{"formula": "Pd3Na2O4", "sg": "#71", "case": "Ga_Pd (site 2 of 2), 1 out of 12", "xc": "HSE06", "theoretical widest DOS gap near the Fermi level EF [eV]": 1.332, "theoretical highest occupied to lowest unoccupied eigenvalue gap [eV]": 0.000}
{"formula": "Y2Se3 (diyttrium triselenide)", "sg": "#15", "case": "(010) surface, slab thickness = 6.0 Å", "xc": "r²SCAN", "EA [eV]": 3.00}
{"formula": "SnPb2SeTe2", "sg": "#156", "case": "(11-20) surface, slab thickness = 4.4 Å", "xc": "HISS+SOC", "ionization potential [eV]": 5.21}
{"formula": "Ni2PdCo3", "sg": "#156", "case": "(11-20) surface, slab thickness = 5.1 Å", "xc": "r²SCAN+rVV10", "remark": "doubtful: it includes the strain energy of another functional's geometry", "surface formation energy [J/m2]": 2.43}
{"formula": "HfSc2Mg", "sg": "#166", "xc": "GGA-PBEsol", "V/N [Å3/atom]": 22.7}
{"formula": "CoPdZn2", "sg": "P4/mmm", "case": "(110) surface, 4.1 Å film", "xc": "r²SCAN", "surface formation energy [J/m2]": 1.27}
{"formula": "pyrite-type plumbic oxide", "xc": "GGA-PBEsol", "V/N [Å3/atom]": 12.9, "expt.": "PbO2 (P42/mnm): volume 13.88 Å³/atom (diffraction)"}
{"formula": "CrAs2", "sg": "Cmc21", "case": "(110) surface, 8.8 Å film", "xc": "PBEsol+DMFT", "largest paramagnetic-state d-shell local moment at long times [μ_B]": 3.670, "largest unscreened (instantaneous) d-shell local moment [μ_B]": 3.859}
{"formula": "Au3NiLa2Ge4", "sg": "#115", "case": "neutral Va_Ge (site 2 of 3), 30 atoms per supercell", "xc": "r²SCAN", "mean outward NN displacement Δr around the defect [angstrom]": -0.017, "largest displacement of a host atom [angstrom]": 0.102}
{"formula": "V2NiS4", "sg": "#12", "case": "(001) surface, slab thickness = 10.4 Å", "xc": "HSE06", "remark": "doubtful: it includes the strain energy of another functional's geometry", "surface formation energy [J/m2]": 1.91}
{"formula": "CsCrSe2", "sg": "R-3m", "case": "Cl substituting for Se, 1 in 14", "xc": "DSH", "theoretical widest DOS gap near the Fermi level EF [eV]": 0.864, "theoretical highest occupied to lowest unoccupied eigenvalue gap [eV]": 0.422, "net spin magnetization integrated over the cell [μ_B]": 22, "largest on-site spin moment [μ_B]": 3.545}
{"formula": "Hf2TaNbC4", "sg": "I4/mmm", "xc": "PBEsol+DMFT", "largest paramagnetic-state d-shell local moment at long times [μ_B]": 0.076, "largest unscreened (instantaneous) d-shell local moment [μ_B]": 1.653}
{"formula": "ZrS2I2", "sg": "#12", "case": "free-standing 2D crystal, layer number N = 1", "xc": "rVV10", "energy of cleavage [J/m2]": 0.25}
{"formula": "Zn2Cd3MgTe3Se3", "sg": "#8", "xc": "MACE-MPA-0 (machine-learned potential)", "Voigt–Reuss–Hill shear modulus [GPa]": 15.94, "E_Hill [GPa]": 42.27, "highest Γ-point phonon frequency of the simulation cell [cm-1]": 263.7, "ΔE_mix vs. Cm MgCd3Zn2Se6 and Cm MgCd3Zn2Te6 [meV atom⁻¹]": 12.97, "Voigt-Reuss-Hill Poisson ratio ν_VRH": 0.326, "isotropic aggregate VP [km s⁻¹]": 3.507}
{"formula": "InVTiC", "sg": "#186", "xc": "BEEF-vdW", "electronic density of states near the Fermi level (within about 0.2 eV) [states/eV per atom]": 0.632}
{"formula": "ordered Hf0.5Zr0.5As0.5P0.5", "sg": "#164", "xc": "MACE-MPA-0 (machine-learned potential)", "c44 [GPa]": 118.7, "Voigt-Reuss-Hill Poisson ratio ν_VRH": 0.232, "isotropic aggregate VP [km s⁻¹]": 5.523, "aggregate shear-wave velocity VS [km s⁻¹]": 3.264, "θD from the mean sound velocity [K]": 402.2}
{"formula": "Ga5Ti2", "sg": "#127", "case": "(100) surface, slab thickness = 4.5 Å", "xc": "PBEsol+D3(BJ)+SOC", "work function [eV]": 3.90}
{"formula": "InSbGeTe4", "case": "free-standing 2D crystal", "xc": "r²SCAN", "remark": "doubtful", "EA [eV]": 4.36}
{"formula": "In2Ca2Sr2N", "sg": "#141", "case": "(110) surface, slab thickness = 5.5 Å", "xc": "r²SCAN", "surface formation energy [J/m2]": 0.85}
{"formula": "Ca2ScPt7P3", "sg": "I-4m2", "case": "neutral Sc-on-Pt antisite (site 2 of 4), 26-atom cell", "xc": "HSE06", "electronic density of states near the Fermi level (within about 0.4 eV) [states/eV per atom]": 0.261}
{"formula": "AlAuHf", "sg": "#194", "xc": "GGA-PBEsol", "formation energy per atom [eV/atom]": -0.57}
{"formula": "Ni2PtCo3", "sg": "#12", "case": "(110) surface, slab thickness = 9.7 Å", "xc": "r²SCAN", "electronic density of states near the Fermi level (within about 0.2 eV) [states/eV per atom]": 0.876, "degree of spin polarisation around EF [%]": -70.98, "largest on-site spin moment [μ_B]": 2.196}
{"formula": "Ga4PtIr3", "sg": "#123", "case": "(110) surface, slab thickness = 10.3 Å", "xc": "GGA-PBEsol", "work function [eV]": 5.05}
{"formula": "ordered MoSSe0.25Te0.75", "sg": "#8", "case": "neutral Te_S (site 2 of 4), supercell size: 24 atoms, reference: pure elements", "xc": "MACE-MPA-0+D3(BJ) (machine-learned potential)", "defect formation energy [eV]": 1.16}
{"formula": "Zr5TiO8", "sg": "Cmmm", "xc": "r²SCAN", "ρ [g/cm³]": 6.227, "average distance from each atom to its closest neighbor [angstrom]": 2.172, "lattice parameter a [angstrom]": 6.247, "unit-cell edge length b [angstrom]": 8.682, "c-axis lattice parameter [angstrom]": 6.215, "Ti–neighbour distance averaged over the 6 closest atoms [angstrom]": 2.151}
{"formula": "BaAgBi", "sg": "P-6m2", "case": "neutral Bi vacancy, 24-atom cell, from the pure elements", "xc": "rev-vdW-DF2", "remark": "doubtful: it includes the strain energy of another functional's geometry", "defect formation energy [eV]": 2.34}
{"formula": "Pb4SnSe4Te", "sg": "Cm", "case": "(010) surface, 8.7 Å film", "xc": "GGA-PBEsol", "surface formation energy [J/m2]": 0.35}
{"formula": "Ni4Pd", "sg": "#12", "case": "(100) surface, slab thickness = 10.8 Å", "xc": "LDA", "remark": "doubtful: it includes the strain energy of another functional's geometry", "surface formation energy [J/m2]": 2.78}
{"formula": "In3Ga5P5As3", "sg": "Pmm2", "case": "neutral P vacancy (site 1 of 5), 32-atom cell, from the pure elements", "xc": "HSE06", "remark": "doubtful: it includes the strain energy of another functional's geometry", "defect formation energy [eV]": 3.05}
{"formula": "AgPt5Mg6", "case": "(001) thin film, t_film ≈ 14 Å, surface ∥ parent {101}_tet, In replacing the outermost Mg", "xc": "optB88-vdW", "electronic density of states near the Fermi level (within about 0.2 eV) [states/eV per atom]": 0.303}
{"formula": "Cu2AgSbTe4", "sg": "#121", "case": "I_Te, 1 out of 20", "xc": "r²SCAN", "substitution energy [eV]": -0.18}
{"formula": "ZnIn2Se4", "sg": "P-42m", "case": "neutral Se vacancy, 28-atom cell", "xc": "HSE06", "theoretical widest DOS gap near the Fermi level EF [eV]": 2.032, "theoretical highest occupied to lowest unoccupied eigenvalue gap [eV]": 2.032, "expt.": "undoped ZnIn2Se4 (I-4): band gap 1.82 eV"}